We ran HSE06 on Ti2PtAl3 in Cmmm and found that its calculated electronic band gap is 0.00 eV.
When Pd4Ni in I4/mmm (under uniaxial strain of +2% in the [110] direction) is calculated with HSE06, the calculated electronic band gap is 0.00 eV.
We ran HSE06+D3(BJ) on VF2Cl2 in P2/c (at 4.5 GPa) and found that its calculated electronic band gap is 1.87 eV.
When HfZr2S2Se4 in P3m1 (-1.5% biaxial strain in the (0001) plane) is calculated with HSE06+D3(BJ), the calculated electronic band gap is 0.53 eV.
We ran HSE06 on Rb2LaScS4 in P2/m and found that its calculated electronic band gap is 3.00 eV.
We ran HSE06 on YGaAl3N5 in Imm2 (biaxially strained by +1.5% in the (100) plane) and found that its calculated electronic band gap is 3.09 eV.
We ran r²SCAN on MgHgZnSe3 in P3m1 ((11-20) in-plane biaxial strain of -3%, no out-of-plane cell relaxation) and found that its calculated electronic band gap is 0.82 eV.
We ran r²SCAN+SOC on SrMgCu2Si2 in P-3m1 and found that its calculated electronic band gap is 0.00 eV.
We ran HSE06 on Zr4NiCo in I422 and found that its calculated electronic band gap is 0.00 eV.
We ran HSE03 on Heusler ScPd2Sn (under uniaxial strain of +1% in the [001] direction) and found that its calculated electronic band gap is 0.00 eV. Experimentally, unstrained ScPd2Sn (Fm-3m) has a band gap of 0 eV (a metal, no gap).
We ran r²SCAN+SOC on CdWN2 in P6_3mc (in the unit cell of ZnWN2) and found that its calculated electronic band gap is 0.00 eV.
When Ba2NF in R-3m is calculated with HSE06, the calculated electronic band gap is 1.93 eV.